Computed values

U2N2Te (space group I4/mmm) | r2SCAN | formation enthalpy: -1.7 eV/atom
potassium monoferrite (space group I-42d) | r2SCAN+rVV10 | formation enthalpy: -1.8 eV/atom; vs expt.: KFeO2 (Pbca): formation enthalpy = -691 kJ/mol (298 K, thermochemical tables)
ScCrBr6 (space group P-31c) | r2SCAN+rVV10 | formation enthalpy: -1.5 eV/atom
K2OsAs2 (space group Ibam) | r2SCAN | formation enthalpy: -0.3 eV/atom
K2SiN2 (space group Ibam) | HSE06 | formation enthalpy: -0.6 eV/atom
KBa3Sn3Cl13 (space group P3) | HSEsol | formation enthalpy: -1.9 eV/atom
Cr(SeO4)F (space group C2/c) | r2SCAN+U | formation enthalpy: -1.6 eV/atom
NaNb(AsO4)2 (space group C2/m) | r2SCAN+rVV10 | formation enthalpy: -1.9 eV/atom
Rb3Ag2Cl7 (space group I4/mmm) | r2SCAN+rVV10 | formation enthalpy: -1.5 eV/atom
Ba3MoTc2O9 (space group P4/mmm) | r2SCAN+U | formation enthalpy: -2.5 eV/atom
MoOs5Si4 (space group P4/mmm) | r2SCAN | formation enthalpy: -0.3 eV/atom
CrCoB (space group Pnma), no spin | r2SCAN | formation enthalpy: -0.2 eV/atom